DFT results

At the r2SCAN+U level, CuVF7 (C2/m) shows a largest atomic moment of 0.74 μB, a magnetisation of 0.00 T and a lead of parallel spins over the best other order of -61.5 meV per magnetic atom.
At the r2SCAN+rVV10 level, USbN (I4/mmm, tetragonal) shows a largest atomic moment of 1.63 μB, a magnetisation of 0.00 T, a size of the spin polarisation at Fermi level of 0.0 % and a lead of parallel spins over the best other order of -11 meV per magnetic atom.
According to r2SCAN+U, ScCrV2O6 (Ibca, orthorhombic) (remark: the magnetic order is undecided) has a largest atomic moment of 2.46 μB, a magnetisation of 0.33 T and a lead of parallel spins over the best other order of -2 meV per magnetic atom.
According to DFT-PBE, BaLaFe7 (R-3m, rhombohedral) has a largest atomic moment of 2.58 μB, a magnetisation of 1.24 T, a size of the spin polarisation at Fermi level of 62 % and a lead of parallel spins over the best other order of 48 meV per magnetic atom.
At the r2SCAN+U level, Ac2NiCrO6 (C2/m, monoclinic) shows a largest atomic moment of 1.76 μB and a magnetisation of 0.38 T.
At the r2SCAN+U level, Mg4MnO5 (P-6m2, hexagonal) shows a largest atomic moment of 4.19 μB, a magnetisation of 0.00 T and a lead of parallel spins over the best other order of -113 meV per magnetic atom.
According to DFT-r2SCAN, KMoCl4 (R3) has a largest atomic moment of 1.91 μB, a magnetisation of 0.00 T and a lead of parallel spins over the best other order of -90 meV per magnetic atom.
According to DFT-PBE, Cs4CrS4 (I-43m, cubic) has a largest atomic moment of 1.69 μB, a magnetisation of 0.04 T and a lead of parallel spins over the best other order of 0.0 meV per magnetic atom.
According to DFT-r2SCAN, LiCoFeO4 (Cm, monoclinic) (remark: the magnetic order is undecided) has a largest atomic moment of 3.60 μB, a magnetisation of 0.00 T and a lead of parallel spins over the best other order of -54 meV per magnetic atom.
According to r2SCAN+U, Sr4NiTaO8 (Imma, orthorhombic) (remark: the magnetic order is undecided) has a largest atomic moment of 1.24 μB, a magnetisation of 0.06 T and a lead of parallel spins over the best other order of 0.0 meV per magnetic atom.
According to DFT-r2SCAN, EuNiGa2 (Cmcm, orthorhombic) (remark: the magnetic order is undecided) has a largest atomic moment of 6.75 μB, a magnetisation of 1.09 T, a size of the spin polarisation at Fermi level of 38 % and a lead of parallel spins over the best other order of 1 meV per magnetic atom.
At the DFT-r2SCAN level, Ba2SnTcO6 (P4/mmm, tetragonal) shows a largest atomic moment of 1.52 μB, a magnetisation of 0.00 T and a lead of parallel spins over the best other order of -343 meV per magnetic atom.
According to DFT-PBE, Sr2CoO3Br (P4/nmm, tetragonal) has a largest atomic moment of 2.17 μB, a magnetisation of 0.00 T and a lead of parallel spins over the best other order of -131 meV per magnetic atom.
According to r2SCAN+U, MgMnFeCl6 (Pnn2) (remark: the magnetic order is undecided) has a largest atomic moment of 4.49 μB, a magnetisation of 0.00 T and a lead of parallel spins over the best other order of -16 meV per magnetic atom.
According to r2SCAN+rVV10, CaCo3Cu2As3 (Cmcm) has a largest atomic moment of 1.10 μB, a magnetisation of 0.00 T and a size of the spin polarisation at Fermi level of 0.0 %.
According to DFT-r2SCAN, YMnFeSi2 (I-4m2, tetragonal) has a largest atomic moment of 2.98 μB, a magnetisation of 0.00 T, a size of the spin polarisation at Fermi level of 0.0 % and a lead of parallel spins over the best other order of -4 meV per magnetic atom.
According to DFT-r2SCAN, CrNiRh (P4/mmm, tetragonal) (remark: the magnetic order is undecided) has a largest atomic moment of 2.78 μB, a magnetisation of 0.51 T and a size of the spin polarisation at Fermi level of 19 %.
At the DFT-r2SCAN level, Li3CrH2O2 (Cmmm) shows a largest atomic moment of 2.15 μB, a magnetisation of 0.00 T and a lead of parallel spins over the best other order of -52 meV per magnetic atom.
At the DFT-r2SCAN level, FePd6Bi (Fm-3m, cubic) shows a largest atomic moment of 3.61 μB, a magnetisation of 0.00 T, a size of the spin polarisation at Fermi level of 0.0 % and a lead of parallel spins over the best other order of -71 meV per magnetic atom.
At the DFT-r2SCAN level, TlUF6 (R-3m, rhombohedral) (remark: the magnetic order is undecided) shows a largest atomic moment of 0.87 μB, a magnetisation of 0.08 T and a lead of parallel spins over the best other order of 0.0 meV per magnetic atom.
At the DFT-r2SCAN level, SrEuNb2O6 (Fm-3m) shows a largest atomic moment of 6.84 μB, a magnetisation of 0.62 T, a size of the spin polarisation at Fermi level of 6 % and a lead of parallel spins over the best other order of 0.0 meV per magnetic atom.
At the DFT-PBEsol level, MnRhPtZn (P4mm, tetragonal) shows a largest atomic moment of 3.46 μB, a magnetisation of 0.00 T, a size of the spin polarisation at Fermi level of 0.0 % and a lead of parallel spins over the best other order of -76 meV per magnetic atom.
According to r2SCAN+U+rVV10, Mn2CrBr2Cl4 (Pnnm, orthorhombic) has a largest atomic moment of 4.45 μB, a magnetisation of 0.00 T and a lead of parallel spins over the best other order of -25 meV per magnetic atom.
According to DFT-r2SCAN, FeNbI4F2 (C2/m, monoclinic) has a largest atomic moment of 3.39 μB, a magnetisation of 0.00 T and a lead of parallel spins over the best other order of -9 meV per magnetic atom.
At the r2SCAN+rVV10 level, MnInO3 (indium manganite) (Pnma, orthorhombic) shows a largest atomic moment of 3.39 μB, a magnetisation of 0.88 T, a size of the spin polarisation at Fermi level of 100 % and a lead of parallel spins over the best other order of 60 meV per magnetic atom. When MnInO3 (P63cm) is measured, the ordered moment is 3.25 μB (for Mn, at 1.5 K, by neutron diffraction, on a powder).
At the DFT-PBE level, MnSCl (Pmmn, orthorhombic) shows a largest atomic moment of 3.28 μB, a magnetisation of 0.00 T, a size of the spin polarisation at Fermi level of 0.0 % and a lead of parallel spins over the best other order of -76 meV per magnetic atom.
At the DFT-r2SCAN level, RhF6 (rhodium hexafluoride) (R-3, rhombohedral) shows a largest atomic moment of 1.32 μB, a magnetisation of 0.00 T and a lead of parallel spins over the best other order of -7 meV per magnetic atom.
At the DFT-PBE level, Fe2B2O5 (iron pyroborate) (P-1, triclinic) shows a largest atomic moment of 3.36 μB, a magnetisation of 0.00 T and a lead of parallel spins over the best other order of -11 meV per magnetic atom.
At the r2SCAN+U level, La2CrO2I4 (P-1, triclinic) shows a largest atomic moment of 3.04 μB, a magnetisation of 0.00 T and a lead of parallel spins over the best other order of -3 meV per magnetic atom.
According to r2SCAN+rVV10, CsScI3 (P63/mmc, hexagonal) has a largest atomic moment of 0.43 μB, a magnetisation of 0.00 T and a lead of parallel spins over the best other order of -19 meV per magnetic atom.
At the DFT-PBE level, CaEuO2 (R-3m) shows a largest atomic moment of 6.56 μB, a magnetisation of 0.00 T, a size of the spin polarisation at Fermi level of 0.0 % and a lead of parallel spins over the best other order of -1 meV per magnetic atom.
At the DFT-r2SCAN level, CrAs2O7 (P-1, triclinic) shows a largest atomic moment of 1.69 μB, a magnetisation of 0.17 T and a lead of parallel spins over the best other order of 2 meV per magnetic atom.